Simulation summary

When HfSe (P63/mmc, hexagonal) is calculated with SOGGA, the elastic constant C33 is 279.4 GPa, the elastic constant C44 is 157.5 GPa, the Poisson's ratio (Hill average) is 0.224, the longitudinal speed of sound in a polycrystal is 4.868 km/s, the transverse speed of sound in a polycrystal is 2.902 km/s and the elastic Debye temperature is 362.2 K.
When NbIrCo (P63/mmc, hexagonal) is calculated with DFT-PBEsol, the elastic constant C33 is 536.0 GPa, the elastic constant C44 is 107.1 GPa, the Poisson's ratio (Hill average) is 0.309, the longitudinal speed of sound in a polycrystal is 5.724 km/s, the transverse speed of sound in a polycrystal is 3.008 km/s and the elastic Debye temperature is 419.2 K.
When GeSi4C5 (P3m1) is calculated with DFT-PBEsol, the elastic constant C33 is 523.0 GPa, the elastic constant C44 is 150.8 GPa, the Poisson's ratio (Hill average) is 0.176, the Vickers hardness (empirical estimate) is 26.80 GPa, the longitudinal speed of sound in a polycrystal is 10.87 km/s and the transverse speed of sound in a polycrystal is 6.814 km/s.
We ran DFT-r2SCAN on lithium (I4/mmm, tetragonal) and found that its elastic constant C33 is 17.31 GPa, its elastic constant C44 is 9.61 GPa, its Poisson's ratio (Hill average) is 0.353, its longitudinal speed of sound in a polycrystal is 5.829 km/s, its transverse speed of sound in a polycrystal is 2.779 km/s and its elastic Debye temperature is 337.4 K. When Li (Im-3m) is measured, the Poisson's ratio is 0.3734 (298 K, quasi-isotropic), the transverse speed of sound is 2.29 km/s (polycrystal, 295 K, ultrasonic pulse-echo) and the Debye temperature is 335 K (calorimetric). When Li (bcc, Im-3m) is measured, the longitudinal speed of sound is 6030 m/s (293 K).
We ran DFT-PBEsol on InScB2N4 (I-42m, tetragonal) and found that its elastic constant C33 is 467.8 GPa, its elastic constant C44 is 21.96 GPa, its Poisson's ratio (Hill average) is 0.377, its longitudinal speed of sound in a polycrystal is 7.619 km/s, its transverse speed of sound in a polycrystal is 3.385 km/s and its elastic Debye temperature is 534.8 K.
We ran DFT-PBEsol on CsNa2BiSe4 (I-42m, tetragonal) and found that its elastic constant C33 is 18.95 GPa, its elastic constant C44 is 5.05 GPa, its Poisson's ratio (Hill average) is 0.338, its longitudinal speed of sound in a polycrystal is 2.441 km/s, its transverse speed of sound in a polycrystal is 1.206 km/s and its elastic Debye temperature is 124.9 K.
We ran DFT-r2SCAN on CsGeSbI6 (P312, trigonal) and found that its elastic constant C33 is 9.85 GPa, its elastic constant C44 is 4.01 GPa, its Poisson's ratio (Hill average) is 0.331, its longitudinal speed of sound in a polycrystal is 1.938 km/s, its transverse speed of sound in a polycrystal is 0.974 km/s and its elastic Debye temperature is 87.89 K.
We ran DFT-PBEsol on Au3Cu2 (R-3m, rhombohedral) (cell parameters taken from Pd3Cu2) and found that its elastic constant C33 is 411.0 GPa, its elastic constant C44 is 40.33 GPa, its Poisson's ratio (Hill average) is 0.402, its longitudinal speed of sound in a polycrystal is 4.678 km/s, its transverse speed of sound in a polycrystal is 1.897 km/s and its elastic Debye temperature is 269.2 K.
When Co2AgSn4 (R-3m, rhombohedral) is calculated with DFT-PBEsol, the elastic constant C33 is 177.0 GPa, the elastic constant C44 is 53.71 GPa, the Poisson's ratio (Hill average) is 0.307, the longitudinal speed of sound in a polycrystal is 4.350 km/s, the transverse speed of sound in a polycrystal is 2.296 km/s and the elastic Debye temperature is 285.8 K.
When ZrVCu2Sn4 (P4mm) is calculated with DFT-r2SCAN, the elastic constant C33 is 149.9 GPa, the elastic constant C44 is 33.92 GPa, the Poisson's ratio (Hill average) is 0.314, the longitudinal speed of sound in a polycrystal is 4.474 km/s, the transverse speed of sound in a polycrystal is 2.328 km/s and the elastic Debye temperature is 291.3 K.
When germanium (P43212, tetragonal) is calculated with vdW-DF-cx, the elastic constant C33 is 91.71 GPa, the elastic constant C44 is 50.95 GPa, the Poisson's ratio (Hill average) is 0.194, the Vickers hardness (empirical estimate) is 7.292 GPa, the longitudinal speed of sound in a polycrystal is 4.752 km/s and the transverse speed of sound in a polycrystal is 2.928 km/s. Experiment gives Ge (Fd-3m) a Poisson's ratio of 0.28, a Vickers hardness of 8 GPa, a longitudinal speed of sound of 5400 m/s, or 5.4 km/s and a transverse speed of sound of 3.1 km/s (293 K).
We ran DFT-PBEsol on La2PdNiSn2 (P-6m2, hexagonal) and found that its elastic constant C33 is 62.31 GPa, its elastic constant C44 is 43.63 GPa, its Poisson's ratio (Hill average) is 0.324, its longitudinal speed of sound in a polycrystal is 3.781 km/s, its transverse speed of sound in a polycrystal is 1.931 km/s and its elastic Debye temperature is 225.2 K.
When Cs2SnClBr5 (I4mm, tetragonal) is calculated with DFT-r2SCAN, the elastic constant C33 is 17.67 GPa, the elastic constant C44 is 8.05 GPa, the Poisson's ratio (Hill average) is 0.263, the longitudinal speed of sound in a polycrystal is 2.181 km/s, the transverse speed of sound in a polycrystal is 1.238 km/s and the elastic Debye temperature is 124.0 K.
When Nb5O2 (I4/mmm, tetragonal) is calculated with rVV10, the elastic constant C33 is 346.7 GPa, the elastic constant C44 is 48.21 GPa and the Poisson's ratio (Hill average) is 0.355.
When Pd5Cu (P-62m, hexagonal) is calculated with DFT-r2SCAN, the elastic constant C33 is 264.7 GPa, the elastic constant C44 is 34.96 GPa, the Poisson's ratio (Hill average) is 0.399, the longitudinal speed of sound in a polycrystal is 4.499 km/s, the transverse speed of sound in a polycrystal is 1.848 km/s and the elastic Debye temperature is 255.4 K.
We ran vdW-DF3-opt2 on KPb2F5 (I4/mmm, tetragonal) and found that its elastic constant C33 is 31.48 GPa, its elastic constant C44 is 12.04 GPa, its Poisson's ratio (Hill average) is 0.249, its longitudinal speed of sound in a polycrystal is 2.896 km/s, its transverse speed of sound in a polycrystal is 1.675 km/s and its elastic Debye temperature is 212.2 K.